Calculated properties

BaSrPBr (R3m), (11-20) surface, 6.8 Å film
functional: HSE06 hybrid DFT
calculated band gap: 1.2 eV

orthorhombic V₂TiMoO₈ (Cmm2)
functional: r2SCAN meta-GGA
density of states within about 0.4 eV of the Fermi level: 0.335 states/eV per atom
spin polarisation near the Fermi level: 94.41 %
largest spin moment on one atom: 1.318 μB

monoclinic Ti₅O₂ (C2/c), (001) facet, 10.7 Å thin film
functional: DFT-LDA
remark: doubtful: it includes the strain energy of another functional's geometry
surface energy: 2.4 J/m²

trigonal La₃Te₂S (P-3m1), (10-10) facet, 11.2 Å thin film
functional: HSE06 hybrid DFT
density of states within about 0.2 eV of the Fermi level: 0.637 states/eV per atom

monoclinic Sr₂YScAg₂S₂Se₄ (C2/m)
functional: PET-OMat-S (machine-learned potential)
shear modulus (Hill average): 26.38 GPa
Young's modulus (Hill average): 67.29 GPa
highest zone-centre vibration of the computed cell: 257.9 cm⁻¹
energy of mixing from SrYAgSSe2 and SrScAgSSe2 in the Cmcm structure: 1.193 meV/atom
Poisson's ratio (Hill average): 0.275
longitudinal speed of sound in a polycrystal: 4.045 km/s

Mg3MnO4 (Cmmm), Fe substituting for Mn, 1 in 8
functional: r2SCAN+rVV10
substitution energy: 1.4 eV

MgBe2Te3 (Cc), (010) surface, 18.9 Å film
functional: PBEsol+D3(BJ)
electron affinity: 3.4 eV

tetragonal LaYAgAl (P4mm), (110) facet, 10.1 Å thin film
functional: rev-vdW-DF2
remark: doubtful: it includes the strain energy of another functional's geometry
surface energy: 1.1 J/m²

hexagonal V₃AlC₂ (P6₃/mmc), substitutional nitrogen impurity at the carbon site, site fraction 1/16
functional: r2SCAN meta-GGA
density of states within about 0.4 eV of the Fermi level: 0.492 states/eV per atom

tetragonal SrSc₄Ni₅ (P4/mmm), (110) facet, 4.5 Å thin film
functional: WC
remark: doubtful: it includes the strain energy of another functional's geometry
surface energy: 1.3 J/m²

CdAt3 (C2), neutral At vacancy (site 1 of 4), 32-atom cell, Cd-rich
functional: r2SCAN+D3(BJ)
remark: doubtful: it includes the strain energy of another functional's geometry
formation energy: 1.6 eV

orthorhombic WRh₂ (Pnma)
functional: PET-OMAD-S (machine-learned potential)
lowest optical phonon at the zone centre (negative if imaginary): 99.79 cm⁻¹

trigonal Mg₂SiO₄ (P-3m1), substitutional molybdenum impurity at the silicon site, site fraction 1/6
functional: HSE06 hybrid DFT
remark: doubtful
calculated widest gap near the Fermi level: 2.916 eV
measured: undoped Mg2SiO4 (forsterite, Pnma): band gap = 8.7 eV (300 K, normal-incidence specular reflectance)

tetragonal MgAl₂Se₄ (I-42m), substitutional phosphorus impurity at the selenium site, site fraction 1/20
functional: r2SCAN meta-GGA
net spin moment of the cell: 1 μB
largest spin moment on one atom: 0.462 μB

NbVMo2B4 (Amm2)
functional: HISS
calculated band gap: 0.0 eV

α-LiNbWO₆, (100) facet, 7.0 Å thin film
functional: optPBE-vdW
ionization potential: 7.9 eV

CaRuB (P4/nmm), neutral Ru interstitial, 24-atom cell, from the pure elements
functional: DFT (PBEsol)
formation energy: 1.2 eV

MgAg2TiS4 (I-4), (100) surface, 14.1 Å film
functional: HSE06 hybrid DFT
ionization potential: 6.6 eV

Ga2AlAs3 (Cc), neutral Al interstitial, 48-atom cell, from the pure elements
functional: DFT-LDA
remark: doubtful: it includes the strain energy of another functional's geometry
formation energy: 2.3 eV

hexagonal ordered Ta₀.₆Nb₀.₄N (P-6m2)
functional: r2SCAN+rVV10
density of states within about 0.4 eV of the Fermi level: 0.079 states/eV per atom

rhombohedral ordered InP₀.₇₅Sb₀.₂₅ (R3m), neutral missing phosphorus atom (site 3 of 3), 32-atom cell, μi = μi(pure element)
functional: HSE06 hybrid DFT
remark: doubtful: it includes the strain energy of another functional's geometry
formation energy: 2.4 eV

cubic Ba₂TiSnO₆ (Fm-3m)
functional: PET-OMat-S (machine-learned potential)
elastic Debye temperature: 512.9 K

monoclinic CaYAgS₃ (P2₁/m)
functional: mBEEF
calculated smallest direct gap: 1.611 eV

Au₃Ag₆In₂, (001) thin film, ~10 Å thick, indexed on the ordered crystal's axes, outermost Ag replaced by Co
functional: HSE06 hybrid DFT
remark: doubtful
work function: 4.1 eV

orthorhombic Nb₃Co₈Al (Pmmm)
functional: DFT (PBEsol)
volume: 12 Å³ per atom

orthorhombic Hf₂Ta₂C₃N (Pmmm), neutral missing carbon atom (next to 4 Hf and 2 Ta), simulation box of 32 atoms
functional: HSE06 hybrid DFT
density of states within about 0.4 eV of the Fermi level: 0.232 states/eV per atom

Ag2GeS2Se (Cmc21), (100) surface, 11.8 Å film
functional: HSE06 hybrid DFT
calculated smallest direct gap: 2.043 eV

monoclinic SnI₂O₆F₂ (P2₁)
functional: rVV10
calculated band gap: 3.1 eV
measured: band gap = 4.08 eV

monoclinic Cu₇Al₃ (C2/m), (110) facet, 14.3 Å thin film
functional: r2SCAN meta-GGA
density of states within about 0.2 eV of the Fermi level: 0.280 states/eV per atom

tetragonal Mg₃AgCu₂ (P4/mmm), neutral carbon interstitial, simulation box of 24 atoms
functional: r2SCAN-L
density of states within about 0.4 eV of the Fermi level: 0.294 states/eV per atom

BaCu2In (R-3m), (11-20) surface, 9.0 Å film
functional: r2SCAN meta-GGA
work function: 3.2 eV

trigonal Sr₂Ni₃ (P-3m1), (10-10) facet, 3.5 Å thin film
functional: WC
density of states within about 0.2 eV of the Fermi level: 0.993 states/eV per atom
spin polarisation near the Fermi level: -36.50 %
largest spin moment on one atom: 0.597 μB